1. Zr2PdCu3In2 (P-4m2): PBEsol volume 16.4 Å³ per atom
2. zinc-blende Si₀.₅Ge₀.₅: WC volume 21.8 Å³ per atom
3. As₃GaIn₂ (I-4m2): PBEsol volume 26.3 Å³ per atom
4. InLaNa₂Te₄ (P2/m): MACE-MPA-0 (machine-learned potential) volume 33.2 Å³ per atom
5. CaIMgSb (R-3m): LDA volume 31.3 Å³ per atom
6. MgO (Fm-3m): r²SCAN volume 9.3 Å³ per atom [lab value: volume = 9.34 Å³/atom (300 K, diffraction)]
7. MoTa₂W₄ (R-3m), +1.6% uniaxial strain along [0001]: PET-MAD-S 1.6 (machine-learned potential) volume 16.5 Å³ per atom
8. Ti3Ni2Au3 (P-62m): HSE06 volume 15.1 Å³ per atom
9. Be₄CdS₂Se₃ (Imm2), -1.5% uniaxial strain along [010]: LDA volume 17.1 Å³ per atom
10. SrHgSn (P63mc): PET-MAD-S 1.6 (machine-learned potential) volume 29.2 Å³ per atom
11. uzonite (As₄S₅), at 4 GPa: HSE06+D3(BJ) volume 20.5 Å³ per atom [lab value: As4S5 (P21/m) at ambient pressure: volume = 25.17 Å³/atom (diffraction)]
12. CdI₆Sr₂ (P-31m): r2SCAN+D4 volume 43.5 Å³ per atom
13. Cu₃HfNi₂ (Cmmm): PBEsol volume 12.8 Å³ per atom
14. Ta₅V (Cmmm): HSE06 volume 17.4 Å³ per atom
15. GaPd₅Se (P4/mmm): PBEsol volume 15.4 Å³ per atom
16. LiCaP (P-62m): PET-MAD-S 1.6+D3(BJ) (machine-learned potential) volume 19.0 Å³ per atom